Crystal & Space group & System & Functional & Remark & Result & expt. \\
\hline
Cs2RbMnO4 & Imm2 & spins parallel & r2SCAN & - & largest spin moment on one atom 1.690 μB & - \\
Fe$_2$N & P-31m, No. 162 & - & HSE06 & - & largest spin moment on one atom 3.104 μB & Fe2N (Pbcn): ordered moment = 0.06 μB (for Fe, average moment per Fe) \\
SrCoPdO$_6$ & P-31m, No. 162 & uniaxial [0001] strain of +2%, laterally clamped & optPBE-vdW & - & largest spin moment on one atom 1.105 μB & - \\
EuPt & Cmcm, No. 63 & - & PBEsol+SOC & - & largest spin moment on one atom 6.412 μB; largest orbital moment on one atom, in size 0.588 μB & - \\
CsKUBr$_6$ & F-43m, No. 216 & - & PBEsol & - & largest spin moment on one atom 2.083 μB & - \\
β-Mn2V2O7 & C2/m & -2.4% biaxial strain in the (001) plane, other dimensions held & r2SCAN & - & largest spin moment on one atom 4.041 μB; energy relative to the unstrained cell 11.13 meV/atom; mean in-plane stress, positive in tension -6.381 GPa & unstrained Mn2V2O7 (alpha, triclinic, P-1): ordered moment = 5.19 μB (single crystal, for Mn, 4 K, single-crystal neutron diffraction refinement) \\
VSn4S10 & P-3m1 & - & HSE06 & - & largest spin moment on one atom 1.218 μB & - \\
CrAlF$_6$ & P4/mmm, No. 123 & spiral order, spins rotating in 120° steps & PBEsol+U & - & largest spin moment on one atom 2.921 μB & - \\
Rb$_2$FeF$_5$ & P4/mmm, No. 123 & uniaxial strain ∥ [001]: -1.5% & PBEsol & doubtful: the result may have an error that comes from the set-up or the analysis & largest spin moment on one atom 3.829 μB & unstrained Rb2FeF5 (Pnma): ordered moment = 3.4 μB (for Fe, extrapolated to low temperature, non-collinear, neutron diffraction) \\
CsKRhF6 & P3m1 & +1.5% shear strain between [0001] and [1-100] & HSE06 & - & largest spin moment on one atom 0.805 μB & - \\
cubic perovskite CsMnCl$_3$ & - & +3% equibiaxial strain in (001), other strain components zero & LDA & - & largest spin moment on one atom 4.469 μB & - \\
ErSb$_2$O$_4$Cl & P4/mmm, No. 123 & - & r2SCAN & - & largest spin moment on one atom 2.924 μB & - \\
Ba$_4$FeRe$_2$O$_{12}$ & C2/m, No. 12 & - & PBE+U & - & largest spin moment on one atom 3.750 μB & - \\
Na2VS2F & C2/m & +2.25% shear strain between [010] and [100] & r2SCAN & - & largest spin moment on one atom 1.663 μB & - \\
Cr$_2$VNb$_2$N$_5$ & P1, No. 1 & atomic ordering with Cm symmetry & HISS & - & largest spin moment on one atom 2.616 μB & - \\
Cs2MnF4 & I4/mmm & - & r2SCAN & - & largest spin moment on one atom 4.616 μB & - \\
CuMnO2 & P-1 & - & AM05 & - & largest spin moment on one atom 3.047 μB & ordered moment = 3.03 μB (triclinic low-temperature crednerite (C-1 setting), for Mn, 4 K, neutron powder diffraction) \\
BaLaFeTaO$_6$ & Cm, No. 8 & - & HSE12s & - & largest spin moment on one atom 3.716 μB & - \\
Ag2FeSnS4 & Fmm2 & -1% biaxial strain in the (001) plane & r2SCAN & - & largest spin moment on one atom 3.276 μB & - \\
Na$_2$FeGeS$_4$ & C2, No. 5 & parallel spins & SOGGA & - & largest spin moment on one atom 3.153 μB & - \\
Cr$_3$AgSe$_8$ & C2/m, No. 12 & magnetic moments reversed on every other (010) plane & PBEsol & - & largest spin moment on one atom 2.715 μB; energy relative to the ferromagnetic start 15.45 meV per Cr atom & - \\
SrRuTeO$_6$ & P312, No. 149 & -0.75% biaxial strain parallel to (0001) & HISS & - & largest spin moment on one atom 1.393 μB & - \\
Sr$_2$CoB$_2$O$_6$ & C2/m, No. 12 & - & WC & - & largest spin moment on one atom 2.545 μB & - \\
Ba$_2$CoUO$_6$ & Fm-3m, No. 225 & - & PBEsol & - & largest spin moment on one atom 2.406 μB & - \\
Mn$_5$HgS$_4$Se$_2$ & P3m1, No. 156 & with the lattice vectors of Cd$_5$HgS$_4$Se$_2$ & r2SCAN & - & largest spin moment on one atom 4.536 μB & - \\
inverse Heusler Mn$_2$CoAl & F-43m, No. 216 & - & PBEsol & doubtful & largest spin moment on one atom 2.420 μB & - \\
Eu2H3Cl & P-3m1 & - & mTASK & - & largest spin moment on one atom 6.750 μB & - \\
Ti$_3$Se$_4$ & C2/m, No. 12 & uniaxial strain ∥ [001]: +1.5% & HSE06 & doubtful: the run may have ended in a false, metastable or unconverged electronic or spin state & largest spin moment on one atom 0.017 μB & - \\
LaV$_4$Cu$_3$O$_{12}$ & C2/m, No. 12 & - & r2SCAN & - & largest spin moment on one atom 1.200 μB & - \\
HfFe$_2$O & Cmmm, No. 65 & parallel spins & HLE17 & - & largest spin moment on one atom 2.917 μB & - \\
Ca2CrO3Br & P4/nmm & - & LDA & not the ground state & largest spin moment on one atom 2.267 μB & - \\
Mg$_2$MnIBr$_5$ & Cm, No. 8 & magnetic moments reversed on every other (010) plane & PBEsol0 & - & largest spin moment on one atom 4.549 μB & - \\